Simulation summary

FeHf26 [I23] was studied in a learned potential, harmonic, on a structure that the potential relaxed and DFT didn't, where its lowest zone-center optical phonon frequency (MLIP, imaginary shown as negative) equals 16 cm^-1, its MLIP highest zone-center phonon frequency without the non-analytical correction equals 200 cm^-1, its lowest phonon frequency at cell-doubling wavevectors from a machine-learning potential (negative if imaginary) equals -5 cm^-1, its imaginary soft-mode frequency from an ML potential (most negative value, 0 if none) equals -9 cm^-1 and its MLIP maximum phonon frequency equals 200 cm^-1.

Within a learned potential, harmonic, on a structure that the potential relaxed and DFT didn't, Be31InPTe31 [P1] is found to have a lowest zone-center optical phonon frequency (MLIP, imaginary shown as negative) of 54 cm^-1, a MLIP highest zone-center phonon frequency without the non-analytical correction of 590 cm^-1, a lowest phonon frequency at cell-doubling wavevectors from a machine-learning potential (negative if imaginary) of 30 cm^-1, an imaginary soft-mode frequency from an ML potential (most negative value, 0 if none) of 0 cm^-1, a MLIP maximum phonon frequency of 591 cm^-1 and a mean phonon frequency ⟨ω⟩ (MLIP) of 288 cm^-1.

TaNiNdCaO6 [Pc] was studied in a learned potential, harmonic, on a structure that the potential relaxed and DFT didn't, where its lowest zone-center optical phonon frequency (MLIP, imaginary shown as negative) equals 79 cm^-1, its MLIP highest zone-center phonon frequency without the non-analytical correction equals 787 cm^-1, its lowest phonon frequency at cell-doubling wavevectors from a machine-learning potential (negative if imaginary) equals 62 cm^-1, its imaginary soft-mode frequency from an ML potential (most negative value, 0 if none) equals 0 cm^-1, its MLIP maximum phonon frequency equals 789 cm^-1 and its mean phonon frequency ⟨ω⟩ (MLIP) equals 333 cm^-1.

columbite-type nickel(II) niobate was studied in a learned potential, harmonic, on a structure that the potential relaxed and DFT didn't, where its lowest zone-center optical phonon frequency (MLIP, imaginary shown as negative) equals 79 cm^-1, its MLIP highest zone-center phonon frequency without the non-analytical correction equals 890 cm^-1, its lowest phonon frequency at cell-doubling wavevectors from a machine-learning potential (negative if imaginary) equals 45 cm^-1, its imaginary soft-mode frequency from an ML potential (most negative value, 0 if none) equals 0 cm^-1, its MLIP maximum phonon frequency equals 896 cm^-1 and its mean phonon frequency ⟨ω⟩ (MLIP) equals 388 cm^-1. In the lab, NiNb2O6 (Pbcn) shows a highest zone-centre phonon of 882 cm⁻¹ (columbite, orthorhombic, powder, 300 K, micro-Raman).

In2YBa3O4 [P21/m] was studied in a learned potential, harmonic, on a structure that the potential relaxed and DFT didn't, where its lowest zone-center optical phonon frequency (MLIP, imaginary shown as negative) equals 31 cm^-1, its MLIP highest zone-center phonon frequency without the non-analytical correction equals 606 cm^-1, its lowest phonon frequency at cell-doubling wavevectors from a machine-learning potential (negative if imaginary) equals -20 cm^-1, its imaginary soft-mode frequency from an ML potential (most negative value, 0 if none) equals -20 cm^-1 and its MLIP maximum phonon frequency equals 696 cm^-1.

GaSi3C3N [R3m] was studied in a learned potential, harmonic, on a structure that the potential relaxed and DFT didn't, where its lowest zone-center optical phonon frequency (MLIP, imaginary shown as negative) equals 144 cm^-1, its MLIP highest zone-center phonon frequency without the non-analytical correction equals 938 cm^-1, its lowest phonon frequency at cell-doubling wavevectors from a machine-learning potential (negative if imaginary) equals 85 cm^-1, its imaginary soft-mode frequency from an ML potential (most negative value, 0 if none) equals 0 cm^-1, its MLIP maximum phonon frequency equals 979 cm^-1 and its mean phonon frequency ⟨ω⟩ (MLIP) equals 565 cm^-1.

Ca24Sn3TeO32 [Pm-3m] was studied in a learned potential, harmonic, on a structure that the potential relaxed and DFT didn't, where its lowest zone-center optical phonon frequency (MLIP, imaginary shown as negative) equals 60 cm^-1, its MLIP highest zone-center phonon frequency without the non-analytical correction equals 566 cm^-1, its lowest phonon frequency at cell-doubling wavevectors from a machine-learning potential (negative if imaginary) equals 50 cm^-1, its imaginary soft-mode frequency from an ML potential (most negative value, 0 if none) equals 0 cm^-1, its MLIP maximum phonon frequency equals 600 cm^-1 and its mean phonon frequency ⟨ω⟩ (MLIP) equals 311 cm^-1.

Ba16OSe15 [Im-3m] was studied in a learned potential, harmonic, on a structure that the potential relaxed and DFT didn't, where its lowest zone-center optical phonon frequency (MLIP, imaginary shown as negative) equals -54 cm^-1, its MLIP highest zone-center phonon frequency without the non-analytical correction equals 177 cm^-1, its lowest phonon frequency at cell-doubling wavevectors from a machine-learning potential (negative if imaginary) equals -54 cm^-1, its imaginary soft-mode frequency from an ML potential (most negative value, 0 if none) equals -54 cm^-1 and its MLIP maximum phonon frequency equals 205 cm^-1.

Within a learned potential, harmonic, on a structure that the potential relaxed and DFT didn't, Ba6Ge14OsSi9O54 [Pm] is found to have a lowest zone-center optical phonon frequency (MLIP, imaginary shown as negative) of -165 cm^-1, a MLIP highest zone-center phonon frequency without the non-analytical correction of 1108 cm^-1, a lowest phonon frequency at cell-doubling wavevectors from a machine-learning potential (negative if imaginary) of -165 cm^-1, an imaginary soft-mode frequency from an ML potential (most negative value, 0 if none) of -165 cm^-1 and a MLIP maximum phonon frequency of 1151 cm^-1.

CoTl2TeO7 [Imma] was studied in a learned potential, harmonic, on a structure that the potential relaxed and DFT didn't, where its lowest zone-center optical phonon frequency (MLIP, imaginary shown as negative) equals 38 cm^-1, its MLIP highest zone-center phonon frequency without the non-analytical correction equals 917 cm^-1, its lowest phonon frequency at cell-doubling wavevectors from a machine-learning potential (negative if imaginary) equals -43 cm^-1, its imaginary soft-mode frequency from an ML potential (most negative value, 0 if none) equals -43 cm^-1 and its MLIP maximum phonon frequency equals 924 cm^-1.

Within a learned potential, harmonic, on a structure that the potential relaxed and DFT didn't, VNb32Ba3O56 [Pm] (element: V) is found to have a lowest zone-center optical phonon frequency (MLIP, imaginary shown as negative) of 87 cm^-1, a MLIP highest zone-center phonon frequency without the non-analytical correction of 773 cm^-1, a lowest phonon frequency at cell-doubling wavevectors from a machine-learning potential (negative if imaginary) of 57 cm^-1, an imaginary soft-mode frequency from an ML potential (most negative value, 0 if none) of 0 cm^-1, a MLIP maximum phonon frequency of 775 cm^-1 and a mean phonon frequency ⟨ω⟩ (MLIP) of 363 cm^-1.

Al5Ag3S9 [P21] was studied in a learned potential, harmonic, on a structure that the potential relaxed and DFT didn't, where its lowest zone-center optical phonon frequency (MLIP, imaginary shown as negative) equals 34 cm^-1, its MLIP highest zone-center phonon frequency without the non-analytical correction equals 554 cm^-1, its lowest phonon frequency at cell-doubling wavevectors from a machine-learning potential (negative if imaginary) equals 29 cm^-1, its imaginary soft-mode frequency from an ML potential (most negative value, 0 if none) equals 0 cm^-1, its MLIP maximum phonon frequency equals 577 cm^-1 and its mean phonon frequency ⟨ω⟩ (MLIP) equals 250 cm^-1.

In16PbSe7S16 [Cmm2] (element: Pb) was studied in a learned potential, harmonic, on a structure that the potential relaxed and DFT didn't, where its lowest zone-center optical phonon frequency (MLIP, imaginary shown as negative) equals 15 cm^-1, its MLIP highest zone-center phonon frequency without the non-analytical correction equals 361 cm^-1, its lowest phonon frequency at cell-doubling wavevectors from a machine-learning potential (negative if imaginary) equals -10 cm^-1, its imaginary soft-mode frequency from an ML potential (most negative value, 0 if none) equals -10 cm^-1 and its MLIP maximum phonon frequency equals 361 cm^-1.

Within a learned potential, harmonic, on a structure that the potential relaxed and DFT didn't, LuBaO2H [C2] is found to have a lowest zone-center optical phonon frequency (MLIP, imaginary shown as negative) of -48 cm^-1, a MLIP highest zone-center phonon frequency without the non-analytical correction of 1523 cm^-1, a lowest phonon frequency at cell-doubling wavevectors from a machine-learning potential (negative if imaginary) of -29 cm^-1, an imaginary soft-mode frequency from an ML potential (most negative value, 0 if none) of -48 cm^-1 and a MLIP maximum phonon frequency of 1543 cm^-1.

Within a learned potential, harmonic, on a structure that the potential relaxed and DFT didn't, RhNb7S16 [Pmma] is found to have a lowest zone-center optical phonon frequency (MLIP, imaginary shown as negative) of 35 cm^-1, a MLIP highest zone-center phonon frequency without the non-analytical correction of 419 cm^-1, a lowest phonon frequency at cell-doubling wavevectors from a machine-learning potential (negative if imaginary) of 25 cm^-1, an imaginary soft-mode frequency from an ML potential (most negative value, 0 if none) of 0 cm^-1, a MLIP maximum phonon frequency of 419 cm^-1 and a mean phonon frequency ⟨ω⟩ (MLIP) of 256 cm^-1.

W8Cu7PbO32 [C2] (element: Pb) was studied in a learned potential, harmonic, on a structure that the potential relaxed and DFT didn't, where its lowest zone-center optical phonon frequency (MLIP, imaginary shown as negative) equals 62 cm^-1, its MLIP highest zone-center phonon frequency without the non-analytical correction equals 931 cm^-1, its lowest phonon frequency at cell-doubling wavevectors from a machine-learning potential (negative if imaginary) equals 20 cm^-1, its imaginary soft-mode frequency from an ML potential (most negative value, 0 if none) equals 0 cm^-1, its MLIP maximum phonon frequency equals 937 cm^-1 and its mean phonon frequency ⟨ω⟩ (MLIP) equals 380 cm^-1.

Within a learned potential, harmonic, on a structure that the potential relaxed and DFT didn't, Na17Li3H2(CH3)2(CN2)8 [P1] is found to have a lowest zone-center optical phonon frequency (MLIP, imaginary shown as negative) of 60 cm^-1, a MLIP highest zone-center phonon frequency without the non-analytical correction of 3118 cm^-1, a lowest phonon frequency at cell-doubling wavevectors from a machine-learning potential (negative if imaginary) of 34 cm^-1, an imaginary soft-mode frequency from an ML potential (most negative value, 0 if none) of 0 cm^-1, a MLIP maximum phonon frequency of 3118 cm^-1 and a mean phonon frequency ⟨ω⟩ (MLIP) of 575 cm^-1.

NbKSi3O9 [P-6c2] was studied in a learned potential, harmonic, on a structure that the potential relaxed and DFT didn't, where its lowest zone-center optical phonon frequency (MLIP, imaginary shown as negative) equals 77 cm^-1, its MLIP highest zone-center phonon frequency without the non-analytical correction equals 1169 cm^-1, its lowest phonon frequency at cell-doubling wavevectors from a machine-learning potential (negative if imaginary) equals 44 cm^-1, its imaginary soft-mode frequency from an ML potential (most negative value, 0 if none) equals 0 cm^-1, its MLIP maximum phonon frequency equals 1169 cm^-1 and its mean phonon frequency ⟨ω⟩ (MLIP) equals 486 cm^-1.

AlMg3K24I32 [Fm-3m] was studied in a learned potential, harmonic, on a structure that the potential relaxed and DFT didn't, where its lowest zone-center optical phonon frequency (MLIP, imaginary shown as negative) equals -20 cm^-1, its MLIP highest zone-center phonon frequency without the non-analytical correction equals 242 cm^-1, its lowest phonon frequency at cell-doubling wavevectors from a machine-learning potential (negative if imaginary) equals -19 cm^-1, its imaginary soft-mode frequency from an ML potential (most negative value, 0 if none) equals -20 cm^-1 and its MLIP maximum phonon frequency equals 245 cm^-1.

TaDyCa2O6 [Pc] was studied in a learned potential, harmonic, on a structure that the potential relaxed and DFT didn't, where its lowest zone-center optical phonon frequency (MLIP, imaginary shown as negative) equals 54 cm^-1, its MLIP highest zone-center phonon frequency without the non-analytical correction equals 766 cm^-1, its lowest phonon frequency at cell-doubling wavevectors from a machine-learning potential (negative if imaginary) equals 32 cm^-1, its imaginary soft-mode frequency from an ML potential (most negative value, 0 if none) equals 0 cm^-1, its MLIP maximum phonon frequency equals 775 cm^-1 and its mean phonon frequency ⟨ω⟩ (MLIP) equals 330 cm^-1.

Within a learned potential, harmonic, on a structure that the potential relaxed and DFT didn't, Sr6Mg2Cd13As14 [P-3] (element: Cd) is found to have a lowest zone-center optical phonon frequency (MLIP, imaginary shown as negative) of 35 cm^-1, a MLIP highest zone-center phonon frequency without the non-analytical correction of 264 cm^-1, a lowest phonon frequency at cell-doubling wavevectors from a machine-learning potential (negative if imaginary) of 23 cm^-1, an imaginary soft-mode frequency from an ML potential (most negative value, 0 if none) of 0 cm^-1, a MLIP maximum phonon frequency of 267 cm^-1 and a mean phonon frequency ⟨ω⟩ (MLIP) of 127 cm^-1.

Within a learned potential, harmonic, on a structure that the potential relaxed and DFT didn't, Co7Ge4 [Cmcm] is found to have a lowest zone-center optical phonon frequency (MLIP, imaginary shown as negative) of -26 cm^-1, a MLIP highest zone-center phonon frequency without the non-analytical correction of 337 cm^-1, a lowest phonon frequency at cell-doubling wavevectors from a machine-learning potential (negative if imaginary) of -34 cm^-1, an imaginary soft-mode frequency from an ML potential (most negative value, 0 if none) of -34 cm^-1 and a MLIP maximum phonon frequency of 339 cm^-1.

Within a learned potential, harmonic, on a structure that the potential relaxed and DFT didn't, Sr7Mg2Cd14SnAs16 [P-3m1] (element: Sn) is found to have a lowest zone-center optical phonon frequency (MLIP, imaginary shown as negative) of 27 cm^-1, a MLIP highest zone-center phonon frequency without the non-analytical correction of 256 cm^-1, a lowest phonon frequency at cell-doubling wavevectors from a machine-learning potential (negative if imaginary) of 22 cm^-1, an imaginary soft-mode frequency from an ML potential (most negative value, 0 if none) of 0 cm^-1, a MLIP maximum phonon frequency of 259 cm^-1 and a mean phonon frequency ⟨ω⟩ (MLIP) of 127 cm^-1.

Within a learned potential, harmonic, on a structure that the potential relaxed and DFT didn't, SnCd12Mg2Sr6As14 [P-3] (element: Sn) is found to have a lowest zone-center optical phonon frequency (MLIP, imaginary shown as negative) of 46 cm^-1, a MLIP highest zone-center phonon frequency without the non-analytical correction of 262 cm^-1, a lowest phonon frequency at cell-doubling wavevectors from a machine-learning potential (negative if imaginary) of 29 cm^-1, an imaginary soft-mode frequency from an ML potential (most negative value, 0 if none) of 0 cm^-1, a MLIP maximum phonon frequency of 266 cm^-1 and a mean phonon frequency ⟨ω⟩ (MLIP) of 128 cm^-1.

Within a learned potential, harmonic, on a structure that the potential relaxed and DFT didn't, TaLaCa2O6 [Pc] is found to have a lowest zone-center optical phonon frequency (MLIP, imaginary shown as negative) of 73 cm^-1, a MLIP highest zone-center phonon frequency without the non-analytical correction of 765 cm^-1, a lowest phonon frequency at cell-doubling wavevectors from a machine-learning potential (negative if imaginary) of 57 cm^-1, an imaginary soft-mode frequency from an ML potential (most negative value, 0 if none) of 0 cm^-1, a MLIP maximum phonon frequency of 770 cm^-1 and a mean phonon frequency ⟨ω⟩ (MLIP) of 323 cm^-1.

Within a learned potential, harmonic, on a structure that the potential relaxed and DFT didn't, Cu7PbCa8F32 [Cmmm] (element: Pb) is found to have a lowest zone-center optical phonon frequency (MLIP, imaginary shown as negative) of 35 cm^-1, a MLIP highest zone-center phonon frequency without the non-analytical correction of 532 cm^-1, a lowest phonon frequency at cell-doubling wavevectors from a machine-learning potential (negative if imaginary) of 26 cm^-1, an imaginary soft-mode frequency from an ML potential (most negative value, 0 if none) of 0 cm^-1, a MLIP maximum phonon frequency of 557 cm^-1 and a mean phonon frequency ⟨ω⟩ (MLIP) of 264 cm^-1.

Within a learned potential, harmonic, on a structure that the potential relaxed and DFT didn't, Pd6Lu7 [Pmmm] is found to have a lowest zone-center optical phonon frequency (MLIP, imaginary shown as negative) of -17 cm^-1, a MLIP highest zone-center phonon frequency without the non-analytical correction of 142 cm^-1, a lowest phonon frequency at cell-doubling wavevectors from a machine-learning potential (negative if imaginary) of -17 cm^-1, an imaginary soft-mode frequency from an ML potential (most negative value, 0 if none) of -17 cm^-1 and a MLIP maximum phonon frequency of 143 cm^-1.

Mn24Ba11GeSb24 [Imm2] (element: Ge) was studied in a learned potential, harmonic, on a structure that the potential relaxed and DFT didn't, where its lowest zone-center optical phonon frequency (MLIP, imaginary shown as negative) equals 23 cm^-1, its MLIP highest zone-center phonon frequency without the non-analytical correction equals 208 cm^-1, its lowest phonon frequency at cell-doubling wavevectors from a machine-learning potential (negative if imaginary) equals 21 cm^-1, its imaginary soft-mode frequency from an ML potential (most negative value, 0 if none) equals 0 cm^-1, its MLIP maximum phonon frequency equals 208 cm^-1 and its mean phonon frequency ⟨ω⟩ (MLIP) equals 113 cm^-1.

Cd12Mg5Sr7As16 [C2/m] (element: Mg) was studied in a learned potential, harmonic, on a structure that the potential relaxed and DFT didn't, where its lowest zone-center optical phonon frequency (MLIP, imaginary shown as negative) equals 36 cm^-1, its MLIP highest zone-center phonon frequency without the non-analytical correction equals 275 cm^-1, its lowest phonon frequency at cell-doubling wavevectors from a machine-learning potential (negative if imaginary) equals 24 cm^-1, its imaginary soft-mode frequency from an ML potential (most negative value, 0 if none) equals 0 cm^-1, its MLIP maximum phonon frequency equals 280 cm^-1 and its mean phonon frequency ⟨ω⟩ (MLIP) equals 135 cm^-1.